Relaxed structures from a DFT study of Cd on Nb's site in LiNbO3 (R3c)

They can include metastable forms and reference structures, such as a clean host or a free molecule. Learned potentials proposed many of the starting structures, and made any amorphous part.

A periodic cell (1 Cd, 16 Li, 15 Nb and 48 O atoms, charge +3, net moment 2 μB), relaxed in DD-RSH-CAM with forces of up to 0.16 eV/Å left:
80
Lattice="-5.1376 -8.8986 0 -10.2753 0 0 -5.1376 -2.9662 -9.2559" pbc="T T T"
Nb -17.96 -10.368 -8.553
Nb -15.384 -5.955 -8.572
Nb -10.249 -5.942 -8.577
Nb -12.873 -10.403 -8.521
O -9.322 -10.502 -7.781
O -14.485 -4.6 -7.812
O -6.98 -2.969 -7.818
O -14.544 -10.62 -7.675
O -14.388 -7.34 -7.666
O -9.197 -7.198 -7.69
O -11.888 -6.278 -7.739
O -17.357 -8.832 -7.644
O -6.673 -6.101 -7.589
O -9.759 -4.434 -7.638
O -11.884 -2.786 -7.642
O -12.169 -9.002 -7.511
Li -10.206 -8.84 -7.419
Li -12.659 -4.552 -7.184
Li -15.464 -8.949 -6.995
Li -7.904 -4.483 -7.018
Cd -5.215 -3.132 -6.663
Nb -12.982 -7.4 -6.34
Nb -7.66 -7.413 -6.252
Nb -10.309 -2.908 -6.266
O -16.014 -10.291 -5.361
O -11.211 -7.439 -5.362
O -13.458 -5.865 -5.379
O -8.278 -5.853 -5.376
O -11.474 -4.164 -5.363
O -8.738 -3.262 -5.355
O -13.815 -8.695 -5.315
O -8.747 -8.643 -5.301
O -16.36 -7.662 -5.321
O -6.081 -4.477 -5.179
Li -10.212 -5.638 -4.953
O -5.307 -1.675 -4.905
Li -17.741 -10.08 -4.587
Li -15.342 -5.999 -4.552
Li -7.933 -1.601 -4.519
Nb -10.39 -8.434 -4.057
O -4.481 -2.178 -4.065
Nb -15.372 -8.893 -3.921
Nb -7.766 -4.547 -3.853
Nb -12.767 -4.62 -3.839
O -6.733 -9.205 -3.051
O -11.823 -9.097 -3.119
O -4.211 -4.734 -3.111
O -7.09 -2.96 -3.121
O -12.358 -2.944 -3.093
O -9.216 -1.297 -3.067
O -4.193 -1.275 -3.144
O -14.804 -7.383 -3.025
O -9.567 -7.305 -2.957
O -11.84 -5.852 -2.959
O -9.423 -4.689 -3.039
O -6.775 -5.784 -2.925
Li -10.172 -2.975 -2.364
Li -7.648 -7.506 -2.263
Li -12.862 -7.476 -2.21
Li -5.28 -3.226 -2.169
Nb -5.131 -5.995 -1.598
Nb -7.67 -1.515 -1.636
Nb -2.458 -1.541 -1.558
Nb -10.225 -5.912 -1.509
O -8.355 -8.912 -0.875
O -13.39 -8.875 -0.783
O -13.766 -6.176 -0.755
O -8.667 -2.83 -0.823
O -6.037 -1.772 -0.778
O -6.139 -7.26 -0.691
O -11.243 -7.227 -0.702
O -8.618 -6.128 -0.651
O -10.911 -4.398 -0.71
O -5.713 -4.449 -0.734
O -3.545 -2.798 -0.732
O -11.132 -1.713 -0.705
Li -15.316 -8.854 -0.247
Li -10.271 -8.924 -0.11
Li -7.622 -4.412 -0.131
Li -12.875 -4.485 -0.033

A periodic cell (1 Cd, 16 Li, 15 Nb and 48 O atoms, charge +2, net moment 1 μB), relaxed in DD-RSH-CAM with forces of up to 0.12 eV/Å left:
80
Lattice="-5.1376 -8.8986 0 -10.2753 0 0 -5.1376 -2.9662 -9.2559" pbc="T T T"
Nb -17.944 -10.372 -8.58
Nb -15.402 -5.973 -8.574
Nb -10.233 -5.934 -8.562
Nb -12.853 -10.396 -8.513
O -9.295 -10.573 -7.77
O -14.503 -4.614 -7.816
O -6.93 -2.944 -7.823
O -14.522 -10.619 -7.671
O -17.362 -8.861 -7.65
O -14.396 -7.345 -7.663
O -9.214 -7.237 -7.707
O -11.89 -6.268 -7.733
O -11.835 -2.798 -7.698
O -6.701 -6.155 -7.609
O -9.715 -4.458 -7.611
O -12.155 -8.996 -7.491
Li -10.164 -8.896 -7.364
Li -12.656 -4.539 -7.199
Li -15.482 -8.948 -6.994
Li -7.758 -4.49 -6.889
Cd -5.202 -3.192 -6.581
Nb -12.981 -7.387 -6.338
Nb -10.31 -2.908 -6.275
Nb -7.709 -7.415 -6.241
O -16.015 -10.289 -5.371
O -8.396 -5.954 -5.36
O -13.492 -5.845 -5.392
O -11.503 -4.145 -5.38
O -13.822 -8.678 -5.316
O -8.793 -8.719 -5.338
O -16.396 -7.666 -5.31
O -11.236 -7.419 -5.341
O -8.774 -3.248 -5.32
O -6.287 -4.434 -5.24
O -5.36 -1.68 -4.864
Li -10.191 -5.57 -4.779
Li -17.748 -10.101 -4.577
Li -5.182 -5.908 -4.619
Li -7.944 -1.575 -4.501
Nb -10.39 -8.432 -4.062
O -4.539 -2.191 -4.035
Nb -15.378 -8.874 -3.917
Nb -12.782 -4.614 -3.852
Nb -7.6 -4.508 -3.949
O -11.831 -9.092 -3.123
O -9.389 -4.749 -3.06
O -4.201 -4.729 -3.087
O -12.366 -2.932 -3.111
O -7.101 -2.926 -3.058
O -9.236 -1.291 -3.064
O -4.207 -1.276 -3.129
O -6.742 -9.194 -3.045
O -14.784 -7.393 -3.012
O -11.83 -5.84 -2.995
O -9.543 -7.353 -2.939
O -6.719 -5.802 -2.946
Li -10.125 -3.024 -2.436
Li -7.631 -7.487 -2.272
Li -12.825 -7.469 -2.208
Li -5.258 -3.199 -2.155
Nb -5.135 -5.987 -1.6
Nb -10.166 -5.866 -1.56
Nb -7.675 -1.526 -1.623
Nb -2.458 -1.535 -1.556
O -8.35 -8.915 -0.86
O -13.393 -8.87 -0.793
O -8.673 -2.83 -0.799
O -6.135 -7.254 -0.683
O -11.237 -7.186 -0.748
O -13.769 -6.175 -0.746
O -10.897 -4.381 -0.731
O -5.715 -4.442 -0.738
O -3.55 -2.797 -0.733
O -6.043 -1.758 -0.75
O -11.146 -1.707 -0.689
O -8.595 -6.115 -0.649
Li -10.283 -8.876 -0.13
Li -15.313 -8.849 -0.145
Li -7.613 -4.4 -0.137
Li -12.853 -4.497 -0.015

A periodic cell (1 Cd, 16 Li, 15 Nb and 48 O atoms, charge +1), relaxed in DD-RSH-CAM with forces of up to 0.17 eV/Å left:
80
Lattice="-5.1376 -8.8986 0 -10.2753 0 0 -5.1376 -2.9662 -9.2559" pbc="T T T"
Nb -17.951 -10.356 -8.58
Nb -15.405 -5.948 -8.582
Nb -10.225 -5.945 -8.576
Nb -12.846 -10.401 -8.53
O -9.289 -10.529 -7.761
O -14.556 -4.568 -7.795
O -6.903 -2.942 -7.837
O -14.516 -10.622 -7.677
O -17.343 -8.84 -7.668
O -14.39 -7.322 -7.666
O -9.216 -7.236 -7.705
O -11.883 -6.27 -7.739
O -11.839 -2.788 -7.696
O -6.707 -6.143 -7.642
O -9.711 -4.457 -7.628
O -12.162 -8.991 -7.513
Li -10.155 -8.896 -7.163
Li -12.672 -4.538 -7.22
Li -15.474 -8.934 -7.001
Li -7.739 -4.506 -6.91
Cd -5.203 -3.106 -6.506
Nb -12.961 -7.405 -6.343
Nb -10.3 -2.913 -6.272
Nb -7.698 -7.414 -6.228
O -16.037 -10.3 -5.377
O -11.222 -7.534 -5.35
O -13.46 -5.858 -5.4
O -8.391 -5.933 -5.373
O -11.478 -4.163 -5.388
O -13.82 -8.694 -5.332
O -8.742 -8.682 -5.348
O -16.363 -7.65 -5.322
O -8.753 -3.225 -5.328
O -6.275 -4.448 -5.242
O -5.462 -1.581 -4.91
Li -10.194 -5.656 -4.759
Li -7.575 -10.142 -4.576
Li -5.166 -5.93 -4.637
Li -7.782 -1.584 -4.504
O -4.476 -2.211 -4.136
Nb -10.42 -8.554 -4.014
Nb -7.598 -4.503 -3.963
Nb -15.378 -8.894 -3.925
Nb -12.773 -4.614 -3.863
O -6.742 -9.187 -3.058
O -9.392 -4.763 -3.073
O -4.186 -4.755 -3.104
O -12.344 -2.947 -3.108
O -9.244 -1.305 -3.062
O -4.204 -1.286 -3.119
O -11.9 -9.046 -3.042
O -14.793 -7.405 -3.019
O -9.547 -7.396 -2.951
O -11.824 -5.852 -3.017
O -7.124 -2.937 -3.04
O -6.726 -5.8 -2.947
Li -10.145 -3.031 -2.423
Li -7.644 -7.487 -2.31
Li -5.213 -3.104 -2.314
Li -12.843 -7.459 -2.205
Nb -5.136 -5.975 -1.61
Nb -10.162 -5.886 -1.583
Nb -7.686 -1.507 -1.612
Nb -2.492 -1.523 -1.592
O -8.352 -8.904 -0.853
O -13.428 -8.873 -0.758
O -11.239 -7.193 -0.755
O -13.759 -6.167 -0.765
O -5.714 -4.422 -0.768
O -8.688 -2.827 -0.788
O -6.134 -7.247 -0.695
O -8.592 -6.12 -0.657
O -10.884 -4.397 -0.741
O -3.554 -2.797 -0.738
O -11.174 -1.718 -0.721
O -6.066 -1.735 -0.735
Li -15.345 -8.87 -0.097
Li -10.3 -8.871 -0.103
Li -7.617 -4.398 -0.145
Li -12.822 -4.49 -0.016

A periodic cell (1 Cd, 16 Li, 15 Nb and 48 O atoms, net moment 3 μB), relaxed in DD-RSH-CAM with forces of up to 0.16 eV/Å left:
80
Lattice="-5.1376 -8.8986 0 -10.2753 0 0 -5.1376 -2.9662 -9.2559" pbc="T T T"
Nb -10.264 -5.932 -8.577
Nb -12.875 -10.403 -8.539
Nb -17.978 -10.338 -8.546
Nb -15.376 -5.958 -8.539
O -9.344 -10.402 -7.822
O -14.596 -4.512 -7.822
O -6.871 -2.892 -7.81
O -14.526 -10.616 -7.664
O -17.337 -8.813 -7.66
O -14.38 -7.279 -7.66
O -9.215 -7.179 -7.681
O -11.883 -6.234 -7.689
O -9.734 -4.402 -7.672
O -12.201 -8.932 -7.607
O -6.717 -6.1 -7.609
O -11.903 -2.767 -7.624
Li -12.751 -4.568 -7.115
Li -15.411 -8.903 -6.972
Li -10.221 -8.84 -7.021
Li -7.798 -4.441 -7.015
Cd -5.12 -2.979 -6.442
Nb -12.851 -7.439 -6.239
Nb -7.682 -7.404 -6.241
Nb -10.3 -2.943 -6.242
O -8.737 -8.655 -5.368
O -13.41 -5.906 -5.37
O -8.694 -3.235 -5.365
O -16.027 -10.328 -5.344
O -13.869 -8.709 -5.336
O -11.214 -7.686 -5.335
O -16.359 -7.649 -5.327
O -8.291 -5.858 -5.346
O -11.347 -4.239 -5.348
O -11.127 -10.229 -5.218
O -6.12 -4.519 -5.202
O -13.589 -3.001 -5.167
Li -7.682 -10.224 -4.61
Li -15.307 -6.015 -4.588
Li -10.273 -5.933 -4.634
Li -7.83 -1.535 -4.59
Nb -15.41 -8.899 -3.93
Nb -10.283 -8.827 -3.851
Nb -12.778 -4.477 -3.855
Nb -7.769 -4.492 -3.852
O -6.765 -9.178 -3.058
O -14.835 -7.363 -3.052
O -4.211 -4.678 -3.12
O -7.075 -2.926 -3.116
O -9.237 -1.277 -3.057
O -4.144 -1.313 -3.113
O -9.61 -7.329 -3.013
O -11.82 -5.81 -3.018
O -9.407 -4.66 -3.02
O -11.867 -9.059 -2.929
O -6.788 -5.746 -2.922
O -12.188 -3.012 -2.907
Li -12.859 -7.412 -2.271
Li -7.701 -7.432 -2.266
Li -10.268 -2.96 -2.269
Li -5.136 -2.976 -2.347
Nb -10.276 -5.931 -1.562
Nb -5.142 -5.941 -1.599
Nb -7.714 -1.47 -1.598
Nb -2.554 -1.477 -1.598
O -8.363 -8.843 -0.802
O -13.759 -6.137 -0.799
O -8.715 -2.818 -0.805
O -13.464 -8.87 -0.727
O -11.275 -7.232 -0.71
O -6.142 -7.222 -0.722
O -8.656 -6.14 -0.7
O -10.908 -4.418 -0.705
O -5.731 -4.408 -0.734
O -3.599 -2.757 -0.727
O -11.233 -1.698 -0.714
O -6.1 -1.73 -0.717
Li -15.413 -8.884 -0.031
Li -7.678 -4.447 -0.019
Li -2.563 -4.421 -0.02
Li -5.152 -0.008 -0.025

A periodic cell (1 Cd, 16 Li, 15 Nb and 48 O atoms, charge -1, net moment 2 μB), relaxed in DD-RSH-CAM with forces of up to 0.13 eV/Å left:
80
Lattice="-5.1376 -8.8986 0 -10.2753 0 0 -5.1376 -2.9662 -9.2559" pbc="T T T"
Li -15.424 -11.851 -9.245
Li -10.3 -11.847 -9.229
Nb -12.887 -10.388 -8.57
Nb -10.292 -5.921 -8.563
Nb -17.966 -10.347 -8.539
Nb -15.379 -5.946 -8.538
O -9.328 -10.403 -7.806
O -14.622 -4.495 -7.822
O -6.833 -2.853 -7.825
O -14.509 -10.602 -7.675
O -12.208 -8.897 -7.658
O -17.328 -8.816 -7.666
O -14.38 -7.273 -7.664
O -9.217 -7.176 -7.678
O -11.876 -6.196 -7.656
O -9.684 -4.389 -7.702
O -6.718 -6.102 -7.601
O -11.855 -2.761 -7.628
Li -10.224 -8.812 -7.062
Li -7.773 -4.401 -7.06
Li -15.406 -8.924 -6.972
Li -12.847 -4.411 -6.899
Cd -5.09 -2.959 -6.387
Nb -12.853 -7.457 -6.244
Nb -7.697 -7.411 -6.233
Nb -10.271 -2.987 -6.226
O -8.73 -8.691 -5.378
O -11.208 -7.724 -5.357
O -8.617 -3.227 -5.39
O -16.01 -10.37 -5.323
O -13.871 -8.725 -5.35
O -16.359 -7.676 -5.333
O -13.412 -5.956 -5.336
O -8.285 -5.883 -5.326
O -11.19 -4.313 -5.341
O -13.539 -3.232 -5.259
O -11.148 -10.237 -5.194
O -6.104 -4.56 -5.217
Li -2.598 -1.511 -4.65
Li -15.303 -6.056 -4.579
Li -10.361 -5.912 -4.573
Li -7.845 -1.541 -4.602
Nb -12.887 -4.357 -3.954
Nb -15.435 -8.909 -3.926
Nb -10.281 -8.83 -3.854
Nb -7.751 -4.478 -3.862
O -14.83 -7.373 -3.059
O -11.769 -5.754 -3.052
O -4.222 -4.7 -3.056
O -7.05 -2.919 -3.116
O -9.231 -1.28 -3.051
O -4.147 -1.305 -3.096
O -6.762 -9.149 -3.04
O -9.606 -7.325 -3.04
O -9.367 -4.62 -3.006
O -11.863 -9.04 -2.913
O -6.778 -5.739 -2.922
O -12.198 -2.944 -2.945
Li -12.828 -7.332 -2.328
Li -10.286 -2.96 -2.268
Li -5.142 -2.963 -2.323
Li -7.737 -7.377 -2.227
Nb -10.348 -5.903 -1.62
Nb -5.138 -5.936 -1.598
Nb -7.724 -1.461 -1.598
Nb -2.559 -1.483 -1.602
O -8.371 -8.847 -0.8
O -13.757 -6.145 -0.785
O -8.714 -2.814 -0.802
O -13.467 -8.881 -0.7
O -11.296 -7.227 -0.728
O -6.147 -7.226 -0.743
O -8.684 -6.159 -0.745
O -10.921 -4.401 -0.706
O -5.736 -4.415 -0.706
O -3.594 -2.764 -0.733
O -11.236 -1.706 -0.712
O -6.095 -1.734 -0.721
Li -7.714 -4.497 -0.04
Li -2.578 -4.418 -0.014

A periodic cell (1 Cd, 16 Li, 15 Nb and 48 O atoms, charge -3), relaxed in DD-RSH-CAM with forces of up to 0.18 eV/Å left:
80
Lattice="-5.1376 -8.8986 0 -10.2753 0 0 -5.1376 -2.9662 -9.2559" pbc="T T T"
Li -5.141 -2.968 -9.133
Nb -17.96 -10.356 -8.563
Nb -12.878 -10.37 -8.563
Nb -15.403 -5.967 -8.562
Nb -10.274 -5.93 -8.521
O -9.303 -10.47 -7.795
O -14.694 -4.505 -7.8
O -6.828 -2.817 -7.799
O -14.504 -10.588 -7.675
O -12.239 -8.851 -7.666
O -17.327 -8.842 -7.675
O -14.41 -7.27 -7.669
O -9.289 -7.241 -7.654
O -6.768 -6.177 -7.671
O -11.903 -6.139 -7.658
O -9.636 -4.423 -7.655
O -11.819 -2.77 -7.666
Li -15.413 -8.903 -6.976
Li -10.319 -8.985 -6.921
Li -7.608 -4.451 -6.926
Li -12.892 -4.373 -6.923
Nb -12.835 -7.392 -6.217
Nb -7.733 -7.416 -6.218
Nb -10.264 -2.986 -6.218
Cd -5.137 -2.968 -6.24
O -16.018 -10.35 -5.334
O -11.015 -10.076 -5.273
O -13.856 -8.699 -5.334
O -8.687 -8.74 -5.348
O -16.372 -7.649 -5.327
O -11.243 -7.535 -5.331
O -8.408 -5.965 -5.341
O -13.503 -5.906 -5.349
O -6.321 -4.503 -5.277
O -11.181 -4.3 -5.339
O -13.49 -3.219 -5.274
O -8.642 -3.15 -5.342
Li -12.836 -10.36 -4.66
Li -5.161 -5.932 -4.655
Li -12.831 -1.497 -4.657
Li -10.274 -5.933 -4.57
Nb -10.33 -8.98 -3.94
Nb -15.413 -8.896 -3.918
Nb -7.608 -4.45 -3.943
Nb -12.888 -4.359 -3.942
O -9.663 -7.365 -3.067
O -11.818 -5.741 -3.066
O -9.337 -4.694 -3.071
O -6.76 -9.13 -3.036
O -14.797 -7.383 -3.033
O -4.224 -4.659 -3.032
O -7.058 -2.913 -3.025
O -9.271 -1.29 -3.03
O -4.135 -1.333 -3.029
O -11.915 -9.092 -2.94
O -6.718 -5.768 -2.941
O -12.192 -2.936 -2.94
Li -12.802 -7.356 -2.33
Li -7.779 -7.404 -2.332
Li -10.245 -3.037 -2.332
Li -5.136 -2.968 -2.311
Nb -10.277 -5.936 -1.726
Nb -5.146 -5.935 -1.594
Nb -7.708 -1.475 -1.593
Nb -2.566 -1.482 -1.593
O -8.369 -8.854 -0.773
O -11.296 -7.213 -0.769
O -8.657 -6.177 -0.766
O -13.761 -6.127 -0.771
O -10.869 -4.408 -0.769
O -8.703 -2.818 -0.773
O -13.47 -8.884 -0.703
O -6.123 -7.224 -0.71
O -5.749 -4.412 -0.7
O -3.584 -2.774 -0.701
O -11.241 -1.691 -0.702
O -6.088 -1.714 -0.693
Li -10.302 -8.851 -0.038
Li -12.791 -4.45 -0.041
Li -7.73 -4.492 -0.042

A periodic cell (1 Cd, 16 Li, 15 Nb and 48 O atoms, charge -4, net moment 1 μB), relaxed in DD-RSH-CAM with forces of up to 0.20 eV/Å left:
80
Lattice="-5.1376 -8.8986 0 -10.2753 0 0 -5.1376 -2.9662 -9.2559" pbc="T T T"
Li -5.143 -2.954 -9.128
Nb -12.867 -10.407 -8.597
Nb -17.955 -10.348 -8.558
Nb -15.407 -5.965 -8.565
Nb -10.253 -5.969 -8.591
O -9.302 -10.472 -7.789
O -14.692 -4.5 -7.798
O -6.818 -2.838 -7.788
O -14.507 -10.583 -7.658
O -17.316 -8.843 -7.668
O -14.421 -7.264 -7.67
O -9.27 -7.249 -7.657
O -6.771 -6.17 -7.668
O -11.832 -2.772 -7.663
O -12.273 -8.862 -7.626
O -11.904 -6.136 -7.647
O -9.675 -4.428 -7.623
Li -15.394 -8.907 -6.975
Li -10.333 -8.995 -6.928
Li -7.626 -4.458 -6.926
Li -12.884 -4.378 -6.927
Nb -12.791 -7.384 -6.272
Nb -10.231 -3.001 -6.257
Nb -7.74 -7.419 -6.22
Cd -5.147 -2.972 -6.244
O -16.019 -10.353 -5.332
O -11.022 -10.086 -5.275
O -8.686 -8.748 -5.348
O -13.862 -8.635 -5.29
O -16.382 -7.644 -5.329
O -11.222 -7.535 -5.332
O -8.413 -5.966 -5.337
O -13.498 -5.884 -5.34
O -6.306 -4.515 -5.271
O -11.187 -4.264 -5.295
O -13.516 -3.194 -5.275
O -8.622 -3.152 -5.343
Li -12.844 -10.341 -4.675
Li -15.424 -5.957 -4.665
Li -12.817 -1.504 -4.661
Li -10.277 -5.917 -4.569
Nb -15.39 -8.936 -3.984
Nb -12.899 -4.392 -3.996
Nb -10.336 -8.982 -3.947
Nb -7.603 -4.441 -3.941
O -9.659 -7.367 -3.069
O -11.819 -5.753 -3.062
O -9.338 -4.687 -3.073
O -6.773 -9.133 -3.019
O -14.85 -7.392 -2.976
O -4.23 -4.654 -3.014
O -7.044 -2.916 -3.022
O -9.252 -1.306 -3.036
O -4.152 -1.322 -3.028
O -11.916 -9.083 -2.941
O -6.742 -5.763 -2.93
O -12.232 -2.959 -2.918
Li -12.818 -7.361 -2.335
Li -7.772 -7.415 -2.325
Li -10.267 -3.044 -2.346
Li -5.118 -2.97 -2.297
Nb -10.284 -5.933 -1.726
Nb -2.517 -1.464 -1.653
Nb -5.107 -5.954 -1.642
Nb -7.722 -1.476 -1.596
O -8.37 -8.833 -0.762
O -11.291 -7.224 -0.763
O -8.669 -6.161 -0.763
O -13.741 -6.131 -0.765
O -10.88 -4.407 -0.766
O -8.701 -2.827 -0.771
O -13.474 -8.884 -0.701
O -6.139 -7.177 -0.653
O -5.747 -4.406 -0.687
O -3.596 -2.716 -0.667
O -11.219 -1.696 -0.708
O -6.101 -1.705 -0.7
Li -12.8 -4.426 -0.053
Li -10.286 -8.871 -0.036
Li -7.71 -4.505 -0.042

A periodic cell (1 Cd, 16 Li, 15 Nb and 48 O atoms, charge -5), relaxed in DD-RSH-CAM with forces of up to 0.22 eV/Å left:
80
Lattice="-5.1376 -8.8986 0 -10.2753 0 0 -5.1376 -2.9662 -9.2559" pbc="T T T"
Li -5.149 -2.941 -9.141
Nb -12.846 -10.432 -8.637
Nb -17.959 -10.345 -8.555
Nb -15.411 -5.961 -8.564
Nb -10.244 -5.991 -8.623
O -9.308 -10.465 -7.785
O -14.682 -4.503 -7.794
O -6.811 -2.856 -7.783
O -14.511 -10.595 -7.653
O -17.31 -8.847 -7.66
O -14.439 -7.266 -7.666
O -9.258 -7.261 -7.657
O -6.773 -6.164 -7.665
O -11.852 -2.774 -7.658
O -12.297 -8.869 -7.599
O -11.915 -6.146 -7.647
O -9.703 -4.44 -7.582
Li -15.38 -8.927 -6.981
Li -10.346 -8.995 -6.936
Li -7.641 -4.461 -6.926
Li -12.868 -4.402 -6.943
Nb -12.768 -7.39 -6.306
Nb -10.2 -2.996 -6.294
Nb -7.746 -7.417 -6.22
Cd -5.157 -2.975 -6.249
O -13.491 -5.866 -5.354
O -16.017 -10.336 -5.333
O -11.028 -10.088 -5.271
O -8.683 -8.748 -5.34
O -13.867 -8.613 -5.265
O -16.388 -7.628 -5.326
O -11.209 -7.535 -5.33
O -8.419 -5.963 -5.335
O -6.299 -4.525 -5.263
O -11.198 -4.22 -5.252
O -13.545 -3.162 -5.261
O -8.604 -3.156 -5.34
Li -12.85 -10.333 -4.678
Li -15.401 -5.963 -4.674
Li -12.797 -1.504 -4.661
Li -10.285 -5.896 -4.571
Nb -12.885 -4.408 -4.052
Nb -15.381 -8.951 -4.012
Nb -10.342 -8.976 -3.946
Nb -7.603 -4.439 -3.937
O -9.654 -7.366 -3.063
O -11.814 -5.762 -3.05
O -9.34 -4.681 -3.07
O -6.777 -9.137 -3.023
O -14.869 -7.405 -2.955
O -4.232 -4.67 -3.008
O -7.035 -2.917 -3.016
O -9.245 -1.316 -3.037
O -4.168 -1.315 -3.019
O -11.923 -9.075 -2.939
O -6.76 -5.765 -2.922
O -12.26 -2.96 -2.894
Li -10.289 -3.046 -2.36
Li -12.828 -7.36 -2.338
Li -7.762 -7.431 -2.322
Li -5.098 -2.987 -2.307
Nb -10.292 -5.935 -1.724
Nb -5.082 -5.944 -1.678
Nb -2.495 -1.475 -1.684
Nb -7.727 -1.477 -1.595
O -8.369 -8.82 -0.767
O -11.286 -7.232 -0.752
O -13.726 -6.137 -0.762
O -8.679 -6.145 -0.757
O -10.889 -4.405 -0.762
O -8.694 -2.832 -0.765
O -13.484 -8.886 -0.699
O -5.751 -4.392 -0.686
O -11.201 -1.699 -0.708
O -6.107 -1.687 -0.696
O -6.147 -7.149 -0.623
O -3.6 -2.691 -0.638
Li -12.808 -4.417 -0.062
Li -10.263 -8.876 -0.041
Li -7.691 -4.519 -0.043

A periodic cell (1 Cd, 16 Li, 15 Nb and 48 O atoms, net moment 3 μB), relaxed in DD-RSH-CAM with forces of up to 0.14 eV/Å left:
80
Lattice="-5.1376 -8.8986 0 -10.2753 0 0 -5.1376 -2.9662 -9.2559" pbc="T T T"
Nb -10.271 -5.932 -8.578
Nb -12.88 -10.402 -8.538
Nb -17.982 -10.338 -8.541
Nb -15.376 -5.955 -8.539
O -9.346 -10.396 -7.817
O -14.599 -4.51 -7.816
O -6.876 -2.897 -7.814
O -14.528 -10.614 -7.665
O -17.337 -8.812 -7.662
O -14.377 -7.277 -7.661
O -9.213 -7.174 -7.682
O -11.879 -6.24 -7.687
O -9.734 -4.397 -7.68
O -12.201 -8.933 -7.608
O -6.716 -6.1 -7.611
O -11.909 -2.767 -7.614
Li -12.772 -4.554 -7.062
Li -15.412 -8.9 -6.973
Li -10.222 -8.813 -7.038
Li -7.817 -4.451 -7.043
Cd -5.133 -2.97 -6.444
Nb -12.851 -7.442 -6.241
Nb -7.681 -7.404 -6.242
Nb -10.3 -2.945 -6.24
O -8.737 -8.653 -5.37
O -13.407 -5.903 -5.373
O -11.34 -4.246 -5.351
O -8.692 -3.237 -5.366
O -16.025 -10.333 -5.339
O -13.868 -8.709 -5.337
O -16.356 -7.654 -5.331
O -11.213 -7.688 -5.339
O -8.286 -5.858 -5.347
O -11.136 -10.237 -5.205
O -6.109 -4.522 -5.194
O -13.59 -3.012 -5.178
Li -7.686 -10.23 -4.599
Li -15.3 -6.018 -4.593
Li -10.275 -5.932 -4.633
Li -7.835 -1.532 -4.589
Nb -15.412 -8.897 -3.931
Nb -10.283 -8.826 -3.854
Nb -12.777 -4.477 -3.854
Nb -7.767 -4.49 -3.854
O -6.764 -9.171 -3.057
O -14.832 -7.361 -3.054
O -4.204 -4.672 -3.116
O -7.078 -2.924 -3.113
O -9.235 -1.274 -3.055
O -4.137 -1.311 -3.116
O -9.609 -7.329 -3.016
O -11.817 -5.81 -3.017
O -9.401 -4.66 -3.018
O -11.862 -9.056 -2.924
O -6.782 -5.743 -2.922
O -12.183 -3.005 -2.918
Li -12.858 -7.412 -2.268
Li -7.703 -7.431 -2.272
Li -10.263 -2.956 -2.268
Li -5.135 -2.97 -2.345
Nb -10.277 -5.933 -1.561
Nb -5.144 -5.943 -1.599
Nb -7.715 -1.472 -1.599
Nb -2.555 -1.48 -1.598
O -8.361 -8.847 -0.802
O -13.758 -6.138 -0.799
O -8.715 -2.816 -0.803
O -13.464 -8.871 -0.722
O -11.272 -7.236 -0.707
O -6.139 -7.224 -0.722
O -8.653 -6.144 -0.703
O -10.906 -4.421 -0.704
O -5.73 -4.41 -0.731
O -3.596 -2.759 -0.732
O -11.23 -1.702 -0.717
O -6.096 -1.732 -0.722
Li -15.411 -8.893 -0.033
Li -7.683 -4.455 -0.022
Li -2.57 -4.426 -0.024
Li -5.158 -0.011 -0.02

A periodic cell (16 Li, 16 Nb and 48 O atoms), relaxed in DD-RSH-CAM with forces of up to 0.12 eV/Å left:
80
Lattice="-5.1376 -8.8986 0 -10.2753 0 0 -5.1376 -2.9662 -9.2559" pbc="T T T"
Li -7.708 -7.411 -9.254
Li -10.268 -2.968 -9.245
Nb -17.979 -10.38 -8.537
Nb -12.834 -10.384 -8.531
Nb -15.407 -5.928 -8.54
Nb -10.272 -5.929 -8.539
O -14.461 -10.619 -7.664
O -9.324 -10.614 -7.659
O -17.367 -8.865 -7.662
O -12.231 -8.865 -7.66
O -14.398 -7.221 -7.663
O -9.255 -7.217 -7.664
O -11.891 -6.169 -7.661
O -6.751 -6.171 -7.664
O -14.792 -4.415 -7.661
O -9.666 -4.409 -7.666
O -11.831 -2.77 -7.658
O -6.691 -2.777 -7.653
Li -15.411 -8.902 -6.953
Li -12.846 -4.442 -6.953
Li -10.281 -8.897 -6.926
Li -7.694 -4.462 -6.941
Nb -12.846 -7.407 -6.223
Nb -7.708 -7.412 -6.223
Nb -10.274 -2.967 -6.224
Nb -5.133 -2.968 -6.222
O -16.018 -10.347 -5.353
O -13.855 -8.704 -5.352
O -8.308 -5.894 -5.353
O -10.88 -10.349 -5.347
O -8.72 -8.705 -5.35
O -16.364 -7.652 -5.344
O -11.227 -7.648 -5.342
O -13.458 -5.896 -5.346
O -11.286 -4.257 -5.345
O -6.141 -4.257 -5.346
O -13.787 -3.198 -5.34
O -8.651 -3.199 -5.343
Li -7.707 -10.363 -4.639
Li -15.404 -5.936 -4.63
Li -10.313 -5.91 -4.601
Li -7.714 -1.492 -4.636
Nb -15.407 -8.894 -3.913
Nb -10.271 -8.896 -3.909
Nb -12.84 -4.443 -3.91
Nb -7.699 -4.448 -3.912
O -11.89 -9.14 -3.035
O -6.751 -9.145 -3.038
O -14.802 -7.377 -3.036
O -9.663 -7.383 -3.027
O -11.823 -5.739 -3.042
O -6.688 -5.734 -3.029
O -9.321 -4.69 -3.036
O -4.18 -4.687 -3.027
O -12.229 -2.934 -3.028
O -7.093 -2.932 -3.035
O -9.255 -1.284 -3.036
O -4.12 -1.287 -3.034
Li -12.829 -7.403 -2.31
Li -7.718 -7.39 -2.283
Li -10.264 -2.979 -2.303
Li -5.14 -2.955 -2.307
Nb -10.27 -5.935 -1.594
Nb -5.137 -5.934 -1.596
Nb -7.707 -1.479 -1.598
Nb -2.566 -1.476 -1.596
O -13.452 -8.865 -0.715
O -8.307 -8.859 -0.716
O -11.286 -7.223 -0.724
O -6.148 -7.224 -0.718
O -13.792 -6.171 -0.714
O -8.646 -6.168 -0.72
O -10.881 -4.416 -0.722
O -5.743 -4.417 -0.718
O -8.721 -2.77 -0.724
O -3.579 -2.768 -0.724
O -11.223 -1.72 -0.712
O -6.087 -1.724 -0.72
Li -7.708 -4.457 -0.012
Li -10.267 -0.002 0
